Simulation summary

As measured, CuCl (F-43m) has a highest zone-centre phonon of 173 cm⁻¹ (single crystal, 80 K, Raman). When γ-cuprous chloride is calculated with PBE0 (remark: without LO-TO splitting), the highest optical phonon frequency at Γ is 147 1/cm.

We ran PET-OMAD, harmonic, on a structure that the potential relaxed and DFT didn't on titanium mononitride (remark: without LO-TO splitting) and found that its highest optical phonon frequency at Γ is 534 1/cm.

Measurements on MnWO4 (P2/c) find a highest zone-centre phonon of 885 cm⁻¹ (wolframite, highest Raman-active mode (Ag); infrared modes not listed, Raman spectroscopy). We ran HSE06+D3 on MnWO4 (P2/c) (remark: D3 may have made this false; without LO-TO splitting) and found that its highest optical phonon frequency at Γ is 911 1/cm.

In experiments on NbC (Fm-3m), the zone-centre TO phonon is 17 THz (zone-centre optical mode, TO and LO not distinguished). When rock-salt NbC (Fm-3m) is calculated with r²SCAN (remark: without LO-TO splitting), the highest optical phonon frequency at Γ is 511 1/cm.

In the lab, HgCl (I4/mmm) shows a highest zone-centre phonon of 279 cm⁻¹ (Raman and infrared spectroscopy). We ran revPBE on calomel (dimercury dichloride) (remark: it relaxed far from the starting structure; without LO-TO splitting) and found that its highest optical phonon frequency at Γ is 297 1/cm.

We ran SCAN on lithium trivanadate (P2_1/m, #11) (remark: without LO-TO splitting) and found that its highest optical phonon frequency at Γ is 1072 1/cm.

When AlN (F-43m) is measured, the highest zone-centre phonon is 646 cm⁻¹ (film, infrared spectroscopic ellipsometry). We ran PBE on wurtzite AlN (P63mc) (remark: without LO-TO splitting) and found that its highest optical phonon frequency at Γ is 705 1/cm.

As measured, MnTiO3 (R-3) has a highest zone-centre phonon of 684 cm⁻¹ (ilmenite, ceramic, 300 K, Raman spectroscopy). When pyrophanite (manganese(II) titanate) is calculated with r2SCAN+rVV10 (remark: without LO-TO splitting), the highest optical phonon frequency at Γ is 670 1/cm.

Experimentally, KBr (Fm-3m) has a highest zone-centre phonon of 115 cm⁻¹ (film, far-infrared transmission). When rock-salt potassium bromide (Fm-3m, #225) is calculated with r2SCAN+D3 (remark: without LO-TO splitting), the highest optical phonon frequency at Γ is 123 1/cm.

In the lab, TlBr (Pm-3m) shows a zone-centre TO phonon of 43 cm⁻¹ (infrared reflectivity oscillator fit). When CsCl-type TlBr (Pm-3m) is calculated with HSEsol (remark: without LO-TO splitting), the highest optical phonon frequency at Γ is 36 1/cm.

When NiO (Fm-3m) is measured, the highest zone-centre phonon is 399 cm⁻¹ (at room temperature, by infrared reflectivity, on a single crystal). We ran optB88-vdW on cubic nickel monoxide (remark: without LO-TO splitting) and found that its highest optical phonon frequency at Γ is 350 1/cm.

Experiment gives AgBr (Fm-3m) a highest zone-centre phonon of 79 cm⁻¹ (290 K, far-infrared reflection). When rock-salt silver(I) bromide is calculated with MS2 (remark: without LO-TO splitting), the highest optical phonon frequency at Γ is 81 1/cm.

As measured, TmPO4 (I41/amd) has a highest zone-centre phonon of 1061 cm⁻¹ (295 K, micro-Raman). We ran HSEsol on thulium orthophosphate (I4_1/amd, #141) (remark: without LO-TO splitting) and found that its highest optical phonon frequency at Γ is 1101 1/cm.

In the lab, CuBr (F-43m) shows a highest zone-centre phonon of 138 cm⁻¹ (single crystal, 80 K, Raman). We ran optB86b-vdW on zinc-blende cuprous bromide (remark: without LO-TO splitting) and found that its highest optical phonon frequency at Γ is 132 1/cm.

We ran vdW-DF2 on orthorhombic NGO (remark: without LO-TO splitting) and found that its highest optical phonon frequency at Γ is 581 1/cm.

When Ti2AlC MAX phase (P6_3/mmc, #194) is calculated with PBE (remark: without LO-TO splitting), the highest optical phonon frequency at Γ is 642 1/cm.

As measured, ZnMn2O4 (I41/amd) has a highest zone-centre phonon of 679 cm⁻¹ (tetragonal spinel, ceramic, 300 K, micro-Raman scattering). When ZnMn2O4 (I41/amd) is calculated with optB88-vdW (remark: without LO-TO splitting), the highest optical phonon frequency at Γ is 646 1/cm.

Measurements on AlP (F-43m) find a zone-centre TO phonon of 54.5 meV (zincblende). We ran BEEF-vdW on zinc-blende aluminium phosphide (F-43m, #216) (remark: without LO-TO splitting) and found that its highest optical phonon frequency at Γ is 430 1/cm.

In experiments on CuGaO2 (R-3m), the highest zone-centre phonon is 729 cm⁻¹ (rhombohedral delafossite, Raman spectroscopy). We ran B3LYP on delafossite copper(I) gallium oxide (remark: without LO-TO splitting) and found that its highest optical phonon frequency at Γ is 709 1/cm.

As measured, SrTiO3 (Pm-3m) has a highest zone-centre phonon of 546.1 cm⁻¹ (cubic perovskite, single crystal, 300 K, FTIR reflectivity). When cubic SrTiO3 (Pm-3m) is calculated with LDA (remark: without LO-TO splitting), the highest optical phonon frequency at Γ is 556 1/cm.

As measured, YVO4 (I41/amd) has a highest zone-centre phonon of 892 cm⁻¹ (Raman scattering). When wakefieldite (yttrium vanadate) is calculated with BEEF-vdW (remark: without LO-TO splitting), the highest optical phonon frequency at Γ is 869 1/cm.

When NiWO4 (P2/c) is measured, the highest zone-centre phonon is 890 cm⁻¹ (wolframite, monoclinic P2/c, powder, Raman spectroscopy). We ran optB86b-vdW on NiWO4 (P2/c) (remark: without LO-TO splitting) and found that its highest optical phonon frequency at Γ is 823 1/cm.

We ran AM05 on MAX-phase V2GeC (remark: without LO-TO splitting) and found that its highest optical phonon frequency at Γ is 707 1/cm.

When Mg2Si (Fm-3m) is measured, the highest zone-centre phonon is 267 cm⁻¹ (at 300 K). We ran optB88-vdW on dimagnesium silicide (Fm-3m, #225) (remark: without LO-TO splitting) and found that its highest optical phonon frequency at Γ is 270 1/cm.